Calculated properties

We ran CHGNet 0.3.0 (machine-learned potential) on rutile vanadium(IV) oxide (P4$_2$/mnm) (pressurized to 3 GPa) and found that its volume is 10 Å³ per atom. When VO2 (P42/mnm) at ambient pressure is measured, the volume is 9.77 Å³/atom (diffraction). When tetragonal Pr$_2$CuS$_4$ (I4/mmm) (pressurized to 3 GPa) is calculated with GGA-PBEsol, the volume is 20 Å³ per atom.